{"compound": "chromium sulfide bromide (CrSBr)", "space_group": "Pmmn, No. 59", "method": "rev-vdW-DF2", "largest on-site spin moment [μB]": 2.886, "lab value": "ordered moment 3.09 μB (for Cr, at 1.8 K, by neutron diffraction, on a powder)"}
{"compound": "ilmenite-type ZnGeO3", "space_group": "R-3", "system": "(11-20) surface, 10.1 Å film", "method": "rigid-ion Morse (force field)", "surface energy [J m⁻²]": 1.89}
{"compound": "face-centered cubic iridium", "system": "neutral Ir interstitial, 27-atom cell, from the pure elements", "method": "MEAM (force field)", "defect formation enthalpy ΔH_f [eV]": 18.35}
{"compound": "wurtzite GaN", "space_group": "P63mc", "system": "(10-10) surface, 11.0 Å film", "method": "WC", "surface energy [J m⁻²]": 1.82}
{"compound": "BiSbS₃", "space_group": "R3m, No. 160", "method": "LDA (VWN)", "calculated bandgap [eV]": 0.28}
{"compound": "ordered Be₅Hf₀.₅Zr₀.₅", "space_group": "P6/mmm, No. 191", "method": "PBE", "transverse sound velocity v_t of the polycrystalline aggregate [km/s]": 4.931, "Debye temperature (elastic) [K]": 741.8}
{"compound": "AlGa4AsSb4", "space_group": "Cm", "method": "PET-OMAD-S (machine-learned potential)", "bulk elastic modulus [GPa]": 51}
{"compound": "Ga₆As₅Sb", "space_group": "R3, No. 146", "system": "Si-on-Ga substitution (site 3 of 4), 1 in 12", "method": "PBEsol", "substitution energy [eV]": 1.36}